First-principles data

EuAg4Ga in Cmmm / r2SCAN / formation energy -0.2 eV/atom
Lu5Ge3 in P63/mcm, #193 / r2SCAN / formation energy -0.9 eV/atom; vs lab value: formation enthalpy = -745 kJ/mol (give or take 0.023, at 298 K)
Pt32N in P-43m, #215, ISPIN = 1 / r2SCAN / formation energy 0.1 eV/atom
Na2PdS2 in Cmc21, #36 / r2SCAN+rVV10 / formation energy -1.0 eV/atom
Pr2Pt4Zn3 in Cmce / r2SCAN+rVV10 / formation energy -0.9 eV/atom
CaBi2 in C2/m, #12 / r2SCAN+rVV10 / formation energy -0.5 eV/atom
Sr3Ir2Sn2 in Pbcm, #57 / r2SCAN / formation energy -0.6 eV/atom
TiPtSi in Pnma / r2SCAN / formation energy -1.1 eV/atom
Ti2Nb2GaC3 in P63/mmc, #194 / r2SCAN / formation energy -0.8 eV/atom
ErZr3Ir2 in Pmc21, #26 / r2SCAN / formation energy -0.8 eV/atom
gadolinium trichloride (GdCl3) in Cmcm, #63 / r2SCAN / formation energy -2.6 eV/atom; vs lab value: GdCl3 (P63/m): formation enthalpy = -1008 kJ/mol (298 K)
PbHf7(CN2)16 in C2, #5 / r2SCANh / formation energy -0.5 eV/atom
zinc orthosilicate-III in Pnma, #62 / r2SCANh / formation energy -2.3 eV/atom; vs lab value: Zn2SiO4 (R-3): formation enthalpy = -1643.1 kJ/mol (298 K)
BiGaSe3 in Ama2, #40 / HSE06+D3 / formation energy -0.5 eV/atom
Bi4Te3S3 in R3m, #160 / r2SCAN+rVV10 / formation energy -0.4 eV/atom
ThFe3Al2 in P6/mmm, #191 / r2SCAN / formation energy -0.2 eV/atom
Li4Co3Mn(PO4)4 in Pm, #6 / r2SCAN+U / formation energy -2.3 eV/atom
Gd in R-3m / r2SCAN / formation energy 0.0 eV/atom
MgHg8Zn7O16 in C2/m / r2SCANh / formation energy -1.0 eV/atom
NaCa4Ti4NbSi5O25 in P1 / r2SCAN+U / formation energy -3.3 eV/atom
BaPtSi in P213, #198 / r2SCAN+rVV10 / formation energy -1.1 eV/atom
Nb3Be2B2 in Immm, #71 / PBEsol / formation energy -0.6 eV/atom
Sc3Mg4Al in Immm, #71 / r2SCAN / formation energy -0.1 eV/atom
Rb3Pt4Tl4 in I-43m / r2SCAN+rVV10 / formation energy -0.2 eV/atom